DFT results

CdI2-type MgBr2, tellurium dopant on a bromine site, -0.5% biaxial strain in the (0001) plane, 1/18 doping by r2SCAN+D4 (remark: doubtful: it includes the strain energy of another functional's geometry) -> substitution energy 3.49 eV
trigonal ZnIr2Si2 (P-3m1) by PET-MAD-S 1.6 (machine-learned potential) (remark: doubtful: it relaxed to a cell whose proportions differ from the given one's by over 8%) -> volume 14.6 Å³ per atom
1T-TiSe2 (P-3m1) by r2SCAN+rVV10 -> density of states within about 0.2 eV of the Fermi level 0.249 states/eV per atom, mean Fermi velocity 4.011 10⁵ m/s
orthorhombic Ru3TiO8 (Cmmm), nitrogen dopant on an oxygen site (site 3 of 3), 1 of 16 replaced by PBEsol -> density of states within about 0.4 eV of the Fermi level 0.566 states/eV per atom
tetragonal AlNiRuTa (P4mm) by PET-OMat-S (machine-learned potential) -> formation energy -0.46 eV per atom
monoclinic ordered In0.5Ga0.5Se0.5Te0.5 (1 0 0) (C2), 12.7-Å-thick slab by LDA -> calculated band gap 0.75 eV
orthorhombic IrWO4 (Cmmm) by PBE (remark: without LO-TO splitting) -> highest zone-center phonon 717 cm⁻¹
BeGeAs2 (P3m1), (11-20) surface, 3.8 Å film by PBEsol -> mean distance to the nearest neighbour 2.229 Å, distance between the film's outermost nuclei 2.360 Å, shortest distance between two atoms 2.176 Å
V2PAsS6 (Cm), sheet, 2 layers by PBE+D3(BJ) -> density of states within about 0.2 eV of the Fermi level 0.519 states/eV per atom, spin polarisation near the Fermi level 99.90 %, largest spin moment on one atom 1.803 μB
ordered Cs0.5Rb0.5I, thin film exposing the (11-20) face, t_film ≈ 11 Å, surface ∥ parent {110}_cubic by PBE -> electron affinity 1.79 eV
rhombohedral ordered ZnSn0.5Si0.25Ge0.25O3 (R3) by rigid-ion Morse (force field) -> bulk modulus 214 GPa
hexagonal Mg4AsBr5 (P-62m) by LDA -> elastic constant C33 90.74 GPa, elastic constant C44 13.38 GPa, highest zone-centre vibration of the computed cell 327.9 cm⁻¹, Poisson's ratio (Hill average) 0.390
orthorhombic Ta2O5 (0 1 0) (Cmmm), 13.1-Å-thick slab by PBEsol (remark: doubtful: it includes the strain energy of another functional's geometry) -> surface energy 0.79 J/m²
A15 SnNb3 by PBE -> formation energy -0.18 eV per atom; vs experiment: NbSn0.3333 (alloy, Pm-3n): formation enthalpy = -21.59 kJ/mol (298 K, Knudsen effusion mass spectrometry at high temperature)
orthorhombic NiPt2Fe (Pmmm) by optB88-vdW -> magnetic moment 1.02 μB per atom
tetragonal ordered Zn0.5Cd0.5Te (P-4m2) by r2SCAN0 -> calculated band gap 2.86 eV
HfTe2 (P-3m1), neutral Te vacancy, 27-atom cell, Hf-rich by PBE+D3(BJ) -> formation energy 1.84 eV
rock-salt NaBr by PET-OMAD-S+D3(BJ) (machine-learned potential) -> volume 24.5 Å³ per atom; vs experiment: volume = 26.65 Å³/atom (305 K, diffraction)
trigonal Ge3Si2C (11-20) (P3m1), 3.7-Å-thick slab by PBEsol -> mean distance to the nearest neighbour 2.092 Å, distance between the film's outermost nuclei 2.852 Å, shortest distance between two atoms 1.811 Å
rhombohedral CdSiN2 (11-20) (R3m), 9.4-Å-thick slab by SCAN (remark: doubtful: it includes the strain energy of another functional's geometry) -> surface energy 0.36 J/m²
hexagonal TiSeTe (P-6m2), antimony dopant on a tellurium site, 1 of 8 replaced by rev-vdW-DF2 -> substitution energy 0.99 eV
TiO2-II (0 1 0) (Pbcn), 8.2-Å-thick slab by PBEsol -> ionization energy 7.19 eV; vs experiment: TiO2 (anatase, I41/amd): ionisation energy = 7.3 eV (valence band maximum relative to vacuum)
monoclinic Al2In4Se3S3 (Cm) by PBE+D3(BJ) -> volume 23.5 Å³ per atom
zinc-blende ZnS (F-43m), N substituting for S, 25% N by PBE (remark: doubtful) -> net spin moment of the cell 0.290 μB, largest spin moment on one atom 0.048 μB
monoclinic ordered Mg0.8Zn0.2O (1 0 0) (C2/m), 17.2-Å-thick slab by r2SCAN -> electron affinity 3.83 eV
tetragonal TiZr2SiO8 (I-4m2), vanadium dopant on a zirconium site (site 1 of 2), 1 of 6 replaced by PBE -> lattice constant a 6.712 Å, lattice constant c 6.200 Å, mean distance from the doped site to its 8 nearest neighbours 2.153 Å, change in volume per atom -2.083 %
monoclinic NiPtGeSi (P21/m) by MACE-MPA-0 (machine-learned potential) -> lowest optical phonon at the zone centre (negative if imaginary) 76.43 cm⁻¹
orthorhombic PdNa2As2 (1 0 0) (Cmcm), 9.0-Å-thick slab by PBE -> mean distance to the nearest neighbour 2.692 Å, distance between the film's outermost nuclei 8.498 Å, shortest distance between two atoms 2.466 Å
TaWN2 (P3m1), (11-20) surface, 6.1 Å film by PBEsol -> work function 3.83 eV
orthorhombic MoHfSi (0 0 1) (Pnma), 16.4-Å-thick slab by PBE -> mean distance to the nearest neighbour 2.586 Å, distance between the film's outermost nuclei 14.74 Å, shortest distance between two atoms 2.489 Å
monoclinic Ag2Co5 (C2/m) by LDA -> magnetic moment 1.16 μB per atom
CsRb3H4 (Pm-3m), neutral H vacancy (next to 2 Cs and 4 Rb), 32-atom cell by r2SCAN -> calculated widest gap near the Fermi level 2.121 eV, calculated gap between filled and empty levels 0.364 eV